DFT results

compound & space group & case & theory & remark & result & measured \\
\hline
Pt$_2$InP & Pmn2$_1$ & - & PBEsol & - & density of states within about 0.2 eV of the Fermi level 0.313 states/eV per atom & - \\
Mg$_2$Cd$_3$SeTe$_4$ & Cm & using the Mg$_2$Zn$_3$SeTe$_4$ cell parameters & PBE & - & mean electron mass 0.12 electron masses & - \\
PbSiCS & R3m & at 2 GPa & RPBE & - & calculated band gap 0.49 eV & - \\
Ge2O8SnTi & Cmmm & - & SevenNet-0 (machine-learned potential) & - & shear modulus (Hill average) 102.5 GPa; Young's modulus (Hill average) 260.5 GPa; Poisson's ratio (Hill average) 0.272; longitudinal speed of sound in a polycrystal 7.568 km/s; transverse speed of sound in a polycrystal 4.238 km/s; elastic Debye temperature 637.9 K & - \\
Cu$_3$FeSi$_4$ & R3 & at 7.5 GPa & PBEsol & - & density of states within about 0.2 eV of the Fermi level 0.411 states/eV per atom & - \\
anatase-type ZrO$_2$ & I4$_1$/amd & - & SevenNet-l3i5 (machine-learned potential) & - & volume 14.9 Å³ per atom & ZrO2 (P21/c): volume 11.88 Å³/atom (diffraction) \\
Cd$_5$SSe$_2$Te$_2$ & R3m & uniaxial [0001] strain of +1% & PBE & - & energy relative to the unstrained cell 0.441 meV/atom; uniaxial stress, positive in tension 0.538 GPa & - \\
ordered Zr$_{0.5}$Ti$_{0.5}$O$_2$ & P2$_1$2$_1$2 & -0.5% biaxial strain parallel to (010) & PET-OMat-S (machine-learned potential) & - & volume 11.6 Å³ per atom & - \\
Al3BN4 & P-43m & +3.6% biaxial strain in the (001) plane & PBEsol & without LO-TO splitting & top optical phonon 747 cm⁻¹ & - \\
Ga$_4$P$_2$SbAs & Cm & +1.2% biaxial strain parallel to (001) & PET-OMAD-S (machine-learned potential) & - & energy relative to the unstrained cell 2.403 meV/atom; mean in-plane stress, positive in tension 1.412 GPa & - \\
Mn$_3$PtC & P$\bar{4}$m2 & - & r2SCAN & - & volume 12.5 Å³ per atom & - \\
BaO & P4/nmm & using the PbO cell parameters & rev-vdW-DF2 & - & lowest optical phonon at the zone centre (negative if imaginary) 116.4 cm⁻¹ & - \\
LaNi$_4$Zn & P$\bar{6}$m2 & - & PBEsol & - & energy of formation -0.32 eV per atom & - \\
ω-Ta & - & - & r2SCAN & - & density of states within about 0.2 eV of the Fermi level 0.986 states/eV per atom; mean Fermi velocity 4.822 10⁵ m/s & - \\
ordered Sn$_{0.5}$Ge$_{0.5}$O & P4/nmm & +1.5% biaxial strain parallel to (001) & rev-vdW-DF2 & - & lattice constant a 3.784 Å; lattice constant c 9.144 Å; density 5.664 g/cm³; mean distance to the nearest neighbour 2.179 Å; shortest distance from O to its first shell of neighbours 2.126 Å; longest distance from O to its first shell of neighbours 2.233 Å & - \\
YScAlN$_3$ & P3m1 & - & PET-OMat-S (machine-learned potential) & - & volume 11.5 Å³ per atom & - \\
Sb2As2Se3Te3 & Pm & - & PBE+D3(BJ) & - & lattice constant a 11.42 Å; lattice constant b 3.987 Å; lattice constant c 12.11 Å; density 6.102 g/cm³; mean distance to the nearest neighbour 2.677 Å; β of the conventional cell 90.81 ° & - \\
rocksalt ZnO & - & - & PBEsol & - & bulk modulus 187 GPa & bulk modulus 202.5 GPa (powder, 300 K, high-pressure X-ray diffraction) \\
cubic K$_3$Bi & - & - & PBEsol & - & volume 39.1 Å³ per atom & K3Bi (P63/mmc): volume 45.17 Å³/atom (diffraction) \\
GaSe & - & sheet, on the lattice of GaS & PBEsol & - & mean electron mass 0.65 electron masses & - \\
rhombohedral WS$_2$ & - & -3% biaxial strain parallel to (0001) & PBE+D3(BJ) & without LO-TO splitting & top optical phonon 444 cm⁻¹ & WS2 (P63/mmc): highest zone-centre phonon 438 cm⁻¹ (at 300 K, by infrared reflectance, on a pressed pellet) \\
NiPt & Pm-3m & - & SevenNet-0 (machine-learned potential) & - & volume 13.3 Å³ per atom & - \\
Co$_{10}$NiCu & P3m1 & - & EAM (force field) & - & shear modulus (Hill average) 66.58 GPa; Young's modulus (Hill average) 177.6 GPa; elastic constant C11 264.5 GPa; elastic constant C12 151.1 GPa; elastic constant C13 110.2 GPa; elastic constant C33 332.5 GPa & - \\
ordered Hf$_{0.125}$Ti$_{0.875}$Si & Fmmm & - & r2SCAN & - & longest distance from Ti to its first shell of neighbours 2.875 Å & - \\